With PBE, we obtain for Lu3Mn2C6 [P63/m] a heat of formation of -0.29 eV atom⁻¹.
Calculations on cubic perovskite KNiF$_3$ with RPBE yield a heat of formation of -2.37 eV atom⁻¹.
With r²SCAN, we obtain for Ta2V2CN3 [P-6m2] (remark: doubtful: it includes the strain energy of another functional's geometry) a heat of formation of -0.97 eV atom⁻¹.
Calculations on rhombohedral ScGaAl$_2$O$_6$ [R3] with PBE (remark: doubtful: it includes the strain energy of another functional's geometry) yield a heat of formation of -2.76 eV atom⁻¹.
With PBE, we obtain for hexagonal Cs$_2$Te [P6$_3$/mmc] a heat of formation of -0.99 eV atom⁻¹. Measurements on Cs2Te (Pnma) find a formation enthalpy of -361.42 kJ/mol (solution calorimetry).
With PBE+D3(BJ), we obtain for tetragonal ordered Cd$_{0.5}$Hg$_{0.5}$Te [P$\bar{4}$m2] a heat of formation of -0.20 eV atom⁻¹.
Calculations on monoclinic VWO$_5$ [Cc] with PBE yield a heat of formation of -2.18 eV atom⁻¹.
Calculations on rhombohedral KAsO$_2$ [R$\bar{3}$m] with PBEsol (remark: doubtful: it includes the strain energy of another functional's geometry) yield a heat of formation of -1.26 eV atom⁻¹.
Calculations on Ga2BC2 [I4/mmm] with PET-MAD-S 1.6 (machine-learned potential) yield a heat of formation of 0.63 eV atom⁻¹.
Calculations on orthorhombic ordered Sn$_{0.25}$Ge$_{0.25}$Si$_{0.5}$O$_2$ [Amm2] with LDA (remark: doubtful: it includes the strain energy of another functional's geometry) yield a heat of formation of -2.42 eV atom⁻¹.
Calculations on monoclinic Y$_2$GeSiO$_7$ [Cm] with r²SCAN (remark: doubtful: it includes the strain energy of another functional's geometry) yield a heat of formation of -3.20 eV atom⁻¹.
Calculations on monoclinic SnHgS$_2$ [Pm] with rVV10 yield a heat of formation of -0.36 eV atom⁻¹.
With PBE, we obtain for cubic CoPt [Pm$\bar{3}$m] a heat of formation of 0.05 eV atom⁻¹. Experiment gives CoPt (P4/mmm) a formation enthalpy of -25 kJ/mol (thermochemical compilation).
With PBE, we obtain for Nb3Mo3Al2 [Pmm2] a heat of formation of -0.22 eV atom⁻¹.
With vdW-DF-cx, we obtain for trigonal ordered Hg$_{0.5}$Zn$_{0.5}$Se [P3m1] a heat of formation of -0.40 eV atom⁻¹.
Calculations on BaAl2 [Fd-3m] with r²SCAN yield a heat of formation of -0.24 eV atom⁻¹.
With SevenNet-0 (machine-learned potential), we obtain for orthorhombic YAlO$_3$ [Imma] a heat of formation of -3.32 eV atom⁻¹. Experimentally, YAlO3 (perovskite, Pnma) has a formation enthalpy of -1813.4 kJ/mol (298 K).
With LAK, we obtain for monoclinic IrPt$_2$PdSi$_4$ [Pm] (remark: doubtful: it includes the strain energy of another functional's geometry) a heat of formation of -0.58 eV atom⁻¹.
Calculations on rhombohedral Li$_4$AgCl$_5$ [R$\bar{3}$m] with PBE yield a heat of formation of -1.55 eV atom⁻¹.
Calculations on monoclinic Sc$_3$Ga$_2$AlN$_6$ [Cm] with SevenNet-l3i5+D3(BJ) (machine-learned potential) yield a heat of formation of -1.29 eV atom⁻¹.
With WC, we obtain for orthorhombic Pb$_2$Si$_2$Ge$_3$C [Fmm2] (remark: doubtful: it includes the strain energy of another functional's geometry) a heat of formation of 0.43 eV atom⁻¹.
Calculations on orthorhombic GeVFeO$_4$ [P2$_1$2$_1$2$_1$] with PBE+U yield a heat of formation of -1.99 eV atom⁻¹.
Calculations on orthorhombic SrCoOTe [Cmcm] with r²SCAN (remark: doubtful: it includes the strain energy of another functional's geometry) yield a heat of formation of -1.18 eV atom⁻¹.
With PBEsol, we obtain for orthorhombic In$_4$NAs$_2$Sb [Pmm2] a heat of formation of 0.05 eV atom⁻¹.